Simulation summary

Calculations on TiGa$_7$ (Fm-3m) with MS-B86bl yield a density of states within about 0.2 eV of the Fermi energy of 0.513 states/eV per atom.
Calculations on Al$_2$V$_3$Mo$_2$ (C2/m) (in the Hf$_2$V$_3$Mo$_2$ lattice) with HSE (remark: doubtful: a control may not isolate what it is meant to, or may not be quite as described) yield a density of states within about 0.2 eV of the Fermi energy of 0.598 states/eV per atom.
Calculations on PdTe (P6$_3$mc) with AM05 (remark: doubtful: it includes the strain energy of another functional's geometry) yield a total-energy difference E − E_P63/mmc of 265.9 meV atom⁻¹.
Calculations on Sn$_3$CdS$_4$ (Pm-3m) (-0.8% equibiaxial strain in (001)) with r²SCAN yield a mass per unit volume of 5.362 g cm⁻³, a mean distance to the closest neighbouring atom of 2.838 Å, a shortest Sn–neighbor distance in the first coordination shell of 2.838 Å, a longest Sn bond length in the first coordination shell of 2.869 Å and an ε$_⊥$ (normal to the (001) plane) of 0.275 %.
With MS-B86bl, we obtain for Mg2Pd5P2 (P4/mmm) a volume of 15.3 Å³ per atom.
With MACE-MPA-0 (machine-learned potential), we obtain for Cd$_2$SnPbP$_3$Bi (P1) a volume of 29.8 Å³ per atom.
Calculations on MgScIr4 (F-43m) (+1% uniaxial strain along [111]) with r²SCAN yield a volume of 16.5 Å³ per atom.
Calculations on Fe$_2$Co$_2$Cu$_5$Au$_3$ (Cm) (-0.5% equibiaxial strain in (001)) with GGA-PBEsol yield a longest Co bond length in the first coordination shell of 2.875 Å and an ε$_⊥$ (normal to the (001) plane) of 0.676 %.
With r2SCAN+D3(BJ)-ATM, we obtain for C$_8$H$_8$OS$_2$ (P-1) (+1% equibiaxial strain in (001)) a volume of 10.5 Å³ per atom. Experiment gives unstrained C8H8OS2 (P-1) a volume of 10.56 Å³/atom (123 K, diffraction).
With r2SCAN+rVV10, we obtain for C$_8$H$_{20}$Cu$_2$I$_2$N$_4$S$_4$ (P-1) (under 2 GPa pressure) a volume of 10.8 Å³ per atom. In experiments on C8H20Cu2I2N4S4 (P-1) at ambient pressure, the volume is 12.75 Å³/atom (296 K, diffraction).
With r²SCAN, we obtain for Co2Ru2GeSi (P4mm) (remark: doubtful) a lowest zone-center optical phonon frequency (negative if imaginary) of -228.3 1/cm.
Calculations on CuInSn$_2$O$_6$ (R3) (-4.5% [0001] uniaxial strain, lateral dimensions fixed) with PET-OMat-S (machine-learned potential) yield an energy relative to the unstrained structure of 11.38 meV atom⁻¹ and an axial stress under uniaxial loading (tensile positive) of -6.321 GPa.